Na2Zn2O3 (P43212), +2% biaxial strain in the (100) plane, other dimensions held
functional: DFT (PBEsol)
calculated smallest direct gap: 1.152 eV

Li2Sr6SbAsO12 (R-3), -1.6% biaxial strain in the (11-20) plane
functional: r²SCAN+SOC
calculated smallest direct gap: 4.267 eV

In₆AlGaS₈ (Amm2), (010) in-plane biaxial strain of +1.2%
functional: DFT (PBEsol)
calculated smallest direct gap: 0.786 eV

ZnI₂O₆ (P2₁), (001) in-plane biaxial strain of -1.5%
functional: AM05
remark: doubtful: it relaxed to a cell whose proportions differ from the given one's by over 8%
calculated smallest direct gap: 2.111 eV

chalcopyrite CuGaSe2 (I-42d), at 4 GPa
functional: HSE06 hybrid DFT
calculated smallest direct gap: 1.399 eV
expt.: CuGaSe2 (chalcopyrite, I-42d) at ambient pressure: band gap = 1.63 eV (298 K, one of two listed values)

RbInZr₂O₆ (I4̄2m)
functional: revTPSS
calculated smallest direct gap: 1.712 eV

Ca₂BiTaO₆ (I4/m), at 10 gigapascals
functional: HSE06@PBE
calculated smallest direct gap: 3.554 eV

ZnO
functional: DFT-LDA
calculated smallest direct gap: 1.038 eV
expt.: band gap = 3.37 eV (powder, 10 K, photoluminescence)

In₄PAs₃ (R3m)
functional: HSE06 hybrid DFT
calculated smallest direct gap: 0.576 eV

Pb₂SSe (R3̄m), at 1.5 gigapascals
functional: PBE0
calculated smallest direct gap: 1.211 eV
expt.: PbS0.5Se0.5 (alloy, Fm-3m) at ambient pressure: band gap = 0.33 eV (300 K)

Al₃AsSb₂ (P3m1), -1.5% uniaxial deformation along [112̄0]
functional: DFT (PBE)
remark: doubtful: the gap is so narrow that the bands may be crossed or inverted
calculated smallest direct gap: 0.116 eV

Si2GeSn (P-4m2), +1% biaxial strain in the (110) plane, other dimensions held
functional: r2SCAN meta-GGA
calculated smallest direct gap: 0.414 eV

SnMgO₂ (Cm)
functional: HSE06@PBE
calculated smallest direct gap: 3.303 eV

InScO₃ (R32)
functional: HSE06 hybrid DFT
calculated smallest direct gap: 4.747 eV

CuBiO2 (Immm), -0.75% biaxial strain in the (010) plane
functional: HSE06 hybrid DFT
calculated smallest direct gap: 1.707 eV

SnGeTi₂O₈ (P3)
functional: HSEsol
calculated smallest direct gap: 5.413 eV

Zn2AsBr (P2), +1.6% biaxial strain in the (001) plane
functional: HSE06@PBE
calculated smallest direct gap: 1.160 eV

Y2AlBN4 (Cm)
functional: revPBE
calculated smallest direct gap: 2.251 eV

Hf₂ZrS₆ (C2/m), (001) in-plane biaxial strain of +3%
functional: HSE06@PBE
calculated smallest direct gap: 1.998 eV

HgZnTe₂ (R3m)
functional: DFT-LDA
remark: doubtful: the gap is so narrow that the bands may be crossed or inverted
calculated smallest direct gap: 0.036 eV

ZrSiC₂ (P3m1)
functional: r2SCAN meta-GGA
calculated smallest direct gap: 1.023 eV

Ge₂Si (P3̄m1)
functional: HSE06 hybrid DFT
calculated smallest direct gap: 0.926 eV

phosgenite-type Pb₂CO₃Br₂, at 7.5 gigapascals
functional: LAK
calculated smallest direct gap: 3.525 eV

W₃MoSe₇Te (Cm), strained +3.38% in shear between [001] and [010]
functional: PBE0
calculated smallest direct gap: 2.332 eV